First-principles data

Crystal, Symmetry, Case, Functional, Remark, Result, experimental value
ilmenite-type ZnSnO3, R-3, -0.5% uniaxial strain along [0001], r2SCAN, -, hole effective mass (harmonic mean over directions) 2.721 m_e; strain energy per atom 0.207 meV/atom; uniaxial normal stress (compression negative) -0.945 GPa, -
Al2InSb3, Imm2, applied [010]–[100] shear of +2.25%, r2SCAN, -, theoretical Eg^dir 1.231 eV, -
Zn2Si2Bi3Sb, C2, -, r2SCAN, -, G_VRH 26.59 GPa; modulus of elasticity (Hill average) 67.44 GPa; ν_VRH 0.268; aggregate compressional wave velocity VP 3.579 km/s; transverse sound velocity vt of the polycrystalline aggregate 2.015 km/s; θD from elastic constants 215.6 K, -
Mg2PdY3, P4/mmm, -, PET-OMat-S (machine-learned potential), -, formation energy -0.4 eV per atom, -
AgLiCsF6, P-31c, -, LDA, "doubtful: the average over energy may be far from the value at the Fermi level itself, and can even change the other way", electronic density of states near the Fermi level (within about 0.4 eV) 0.602 states/eV per atom, -
PdTaF6, Fm-3m, -, SCAN, doubtful: it includes the strain energy of another functional's geometry, formation energy -2.6 eV per atom, -
IrSnF6, R-3, cell parameters taken from PbIrF6, r2SCAN, -, mean nearest-neighbor separation 2.049 Å; average nearest-neighbor distance at the 6-coordinate Sn site 2.175 Å, -
Zr3GeO8, I-42m, +0.8% uniaxial strain along [001], rigid-ion Morse (force field), -, strain energy per atom 0.893 meV/atom; uniaxial normal stress (compression negative) 3.189 GPa, -
AuMgSb, P6_3/mmc, -, r2SCAN, -, volume 23 Å³ per atom, -
YLa2O2, I4/mmm, -, PBEsol, -, electronic density of states near the Fermi level (within about 0.2 eV) 1.488 states/eV per atom, -
Sc2In2Al3N7, Cm, -, PBEsol, -, formation energy -1.0 eV per atom, -
CS2, Cmce, -, PBE0, -, theoretical Eg 4.6 eV, -
ZnPd2Co, P4mm, "+1.5% (001) biaxial strain, out-of-plane dimension fixed", PBEsol, -, magnetic moment 0.5 Bohr magnetons per atom, -
GaSiP, R3m, -, optB88-vdW, -, hole effective mass (harmonic mean over directions) 0.237 m_e; G_VRH 54.75 GPa; modulus of elasticity (Hill average) 133.0 GPa; elastic stiffness c11 156.0 GPa; elastic stiffness c12 44.37 GPa, -
TaPtS2Se2, P2/m, at 8 GPa, HSE06+D3(BJ), -, electronic density of states near the Fermi level (within about 0.2 eV) 0.382 states/eV per atom, -
SnCo2Ti, P4/mmm, -0.5% (001) biaxial strain, PBEsol, -, volume 14 Å³ per atom, unstrained SnCo2Ti (Fm-3m): volume 13.91 Å³/atom (diffraction)